With r²SCAN, we obtain for PdRhLaGe2 (#129) a volume of 19 Å³ per atom.
With r²SCAN+rVV10, we obtain for Ca2Cs3Br7 (#139) a volume of 38 Å³ per atom.
With r²SCAN, we obtain for IrFeZr2 (#123) a volume of 17 Å³ per atom.
With r²SCAN+rVV10, we obtain for TlCsGeBr2Cl2 (#107) a volume of 33 Å³ per atom.
Experimentally, Ca5Si3 (I4/mcm) has a volume of 27.13 Å³/atom (diffraction). Calculations on Ca5Si3 (#140) with r²SCAN yield a volume of 27 Å³ per atom.
With r²SCAN, we obtain for Co2Sc6As (#71) a volume of 19 Å³ per atom.
Calculations on IrSnP (P21/c) with r²SCAN yield a volume of 19 Å³ per atom.
Calculations on Cu2ZrSc (#123) with r²SCAN yield a volume of 17 Å³ per atom.
Calculations on Pb2Tl2O3 (#15) with r²SCAN yield a volume of 23 Å³ per atom.
Calculations on Ga3PtMg3 (#12) with r²SCAN yield a volume of 18 Å³ per atom.
Calculations on Pu3UTl3Te8 (#166) with r²SCAN+rVV10 yield a volume of 37 Å³ per atom.
With r²SCAN, we obtain for RuMn5V4 (#123) a volume of 13 Å³ per atom.
Calculations on GaLi2NaSb2 (#26) with r²SCAN yield a volume of 23 Å³ per atom.
With r²SCAN+rVV10, we obtain for ScY2Se4 (#74) a volume of 25 Å³ per atom.
With r²SCAN+rVV10, we obtain for UNaRb2Te4 (#10) a volume of 38 Å³ per atom.
With r²SCAN+U, we obtain for Co2Ac3LiO9 (#164) a volume of 12 Å³ per atom.